First-principles data

## ScOs3B2 (space group P6/mmm)
r2SCAN, with independent particles results
film's extinction coefficient k at 365 nm: 2.77
film's refractive index n at 365 nm: 2.86

## LaSc3S6(30-1) surface (space group P21/m)
r2SCAN+rVV10 results
ionization energy: 6.31 eV

## CaSn2O4 (space group Imma)
G0W0 from r2SCAN results
theoretical excess of the least direct gap over the band gap by G0W0, before the exciton: 0.18 eV

## Ag2GeTe3(110) surface (space group Cmc21)
r2SCAN+rVV10 results
surface energy: 0.33 J/m2

## In3AlAs4 (space group P-43m), (110) surface
r2SCAN+rVV10 results
surface energy: 0.75 J/m2

## SmBi3S6(201) surface (space group P21/m)
r2SCAN+rVV10 results
surface energy: 0.48 J/m2

## chalcopyrite ZnSnP2 (space group I-42d), temperature: 600, bands: hse06, carriers: electrons, doping: 19
strained cells' levels (r2SCAN, without spin-orbit coupling) results
electrons' deformation potential: 6.4 eV

## Ag3GeO4 (space group P-1)
evGW0 from r2SCAN results
least direct gap by evGW0: 1.31 eV

## Na7BiO6 (space group R3)
r2SCANh, of the electrons alone, at long wavelengths results
birefringence: 0.007
refractive index: 1.742

## NiMnP2O7 (space group C2)
Boltzmann equation in r2SCAN+U results
share of the lattice thermal conductivity that is tunnelling between modes at 300 K by the Boltzmann equation in r2SCAN+U: 21.43 %
mean width of the phonons, as a share of their frequency, at 300 K by the Boltzmann equation in r2SCAN+U: 6.01 %

## 3R-LaCuO2
an independent-particle absorption spectrum (r2SCAN, shifted to HSE06's gap) results
theoretical height of the onset of absorption above the band gap: 0.12 eV
birefringence at 589 nm: 0.154
refractive index at 589 nm: 2.12

## Tl2Te3 (dithallium tritelluride) (space group Cc)
HSE06 results
theoretical band gap: 0.88 eV
experimental value: Tl2Te3 (C2/c): band gap = 0.68 eV

## Nb2Se9 (space group P-1)
AMSET without the carriers' screening of phonons (r2SCAN's bands fitted to HSE06's, with spin-orbit coupling) results
mobility of holes at 600 K by AMSET: 1 cm²/(V s)
peak power factor with holes at 600 K by AMSET: 1.5 μW/(cm K²)
Seebeck coefficient with 10¹⁹ holes per cm³ at 600 K by AMSET: 527 μV/K
peak figure of merit with holes at 600 K for an assumed lattice: 0.09
mobility of holes at 600 K by AMSET along the second-best axis: 1 cm²/(V s)
rate at which polar phonons scatter holes in the pure crystal at 600 K: 454.6 per ps

## Mo3Al8 (space group C2/m)
r2SCAN results
shear modulus: 116 GPa
Young's modulus: 277 GPa

## Cs2BeO2 (space group P21/c)
r2SCAN+rVV10 with independent particles and HSE06's gap, where absorption reaches 1 per μm results
remark: by direct transitions alone, 0.53 eV above the indirect gap
photon energy at which absorption reaches 1 per μm: 4.94 eV

## Cs3SnTe3 (space group C2/c)
r2SCAN+rVV10 results
lattice thermal conductivity along a at 300 K by the Boltzmann equation in r2SCAN: 0.31 W/(m K)
lattice thermal conductivity along b at 300 K by the Boltzmann equation in r2SCAN: 0.22 W/(m K)
lattice thermal conductivity along c at 300 K by the Boltzmann equation in r2SCAN: 0.25 W/(m K)
free path beyond which half of the heat is carried at 300 K by the Boltzmann equation in r2SCAN: 6.4 nm
mean lattice thermal conductivity with one isotope of each element at 300 K by the Boltzmann equation in r2SCAN: 0.26 W/(m K)
share of the heat-carrying phonons' scattering that is by four-phonon collisions at 300 K by the Boltzmann equation in r2SCAN: 16.0 %